Transverse speed of sound: theory against experiment

BeAl2O4 (Pnma). Calculations give 6.64 km/s with r2SCAN. Experiment gives 6.529 km/s (olivine, 298 K, Hill average from single-crystal constants, ultrasonic pulse) and 6.56 km/s (single crystal, aggregate average of measured single-crystal elastic constants).

Mn2SiO4 (Pnma). Calculations give 3.49 km/s with r2SCAN, 2.91 km/s with rVV10, 3.58 km/s with r²SCAN+U, 3.17 km/s with PBEsol, 3.23 km/s with LDA, 3.59 km/s with LAK, 3.38 km/s with MS2 and 3.08 km/s with PBE. Experiment gives 3.636 km/s (olivine, single crystal, 298 K, Hill average of single-crystal constants, resonance) and 3.634 km/s (300 K, isotropic average, from elastic constants).

berlinite (AlPO4) (P3121). Calculations give 3.57 km/s with r2SCAN. Experiment gives 3.55 km/s (α-quartz type, 298 K, Hill average from single-crystal constants, ultrasonic pulse).

anhydrite (CaSO4). Calculations give 3.277 km/s with PBEsol and 3.37 km/s with r2SCAN. Measurements give 3.4 km/s (anhydrite), 3.47 km/s (anhydrite, polycrystal, pore-free evaporite rock, mean value) and 3.13 km/s (anhydrite, isotropic polycrystalline average).

rock-salt KCl (Fm-3m). Calculations give 2.205 km/s with PBE, 2.315 km/s with LDA, 2.22 km/s with PBEsol, 2.293 km/s with r2SCAN, 2.223 km/s with PET-OMat-S (machine-learned potential), 2.251 km/s with PBE+D3(BJ), 2.396 km/s with SevenNet-0+D3(BJ) (machine-learned potential) and 2.21 km/s with vdW-DF-cx. Experiment gives 2.183 km/s (rock salt, single crystal, 297 K, Hill average of single-crystal elastic constants, resonance), 2.187 km/s (rock salt, 295 K, Hill average from single-crystal elastic constants, ultrasonic pulse) and 2.18 km/s (sylvite, isotropic polycrystalline average).

layered LiCoO2 (R-3m). Calculations give 4.267 km/s with LDA, 4.54 km/s with r²SCAN+U, 4.54 km/s with r²SCAN+U, from the elastic constants, 4.166 km/s with PET-OMAD-S (machine-learned potential), 4.23 km/s with PBEsol, 4.472 km/s with r2SCAN, 4.247 km/s with PBE and 3.605 km/s with MACE-MPA-0 (machine-learned potential). Experiment gives 4.088 km/s (polycrystal, 95% dense, ultrasonic pulse-echo) and 4.09 km/s (roughly, at 95% of full density, by pulse-echo ultrasound, on a textured polycrystal).

CaGeO3 (I41/a). Calculations give 3.9 km/s with r2SCAN. In the lab it is 3.91 km/s (garnet, polycrystal, sample density 4.35 g/cm3).

BaAg2SnSe4 (I222). Calculations give 1.6 km/s with r²SCAN+rVV10. In the lab it is 1444 m/s, or 1.444 km/s.

stannite Cu2CoSnSe4. Calculations give 2.17 km/s with r2SCAN. Measurements give 1.991 km/s (stannite, ceramic, 97% dense, 300 K, ultrasonic).

rock-salt MnO (Fm-3m). Calculations give 3.56 km/s with r²SCAN+U. In the lab it is 3.57 km/s (300 K, isotropic average from elastic moduli) and 3.587 km/s (rock salt, 280 K, Hill average of single-crystal constants, pulse ultrasonics).

CsCl-type TlBr (Pm-3m). Calculations give 1.046 km/s with PET-MAD-S 1.6 (machine-learned potential), 0.764 km/s with RPBE, 1.25 km/s with LDA, 1.06 km/s with vdW-DF2, 1.173 km/s with r2SCAN, 1.04 km/s with BEEF-vdW, 1.189 km/s with PBEsol and 0.846 km/s with revPBE. Experiment gives 1.096 km/s (CsCl type, single crystal, 298 K, Hill average of single-crystal constants, ultrasonic pulse).

trigonal Te (P3221). Calculations give 1.95 km/s with LDA, 1.893 km/s with PBE+D3, 1.19 km/s with PET-MAD-S 1.6 (machine-learned potential), 1.397 km/s with r2SCAN, 1.886 km/s with PBEsol, 1.596 km/s with PBE, 1.936 km/s with PBE+D3(BJ) and 2.045 km/s with revPBE+D3(BJ). In the lab it is 1.41 km/s (polycrystal, 98% dense, ultrasonic pulse-echo).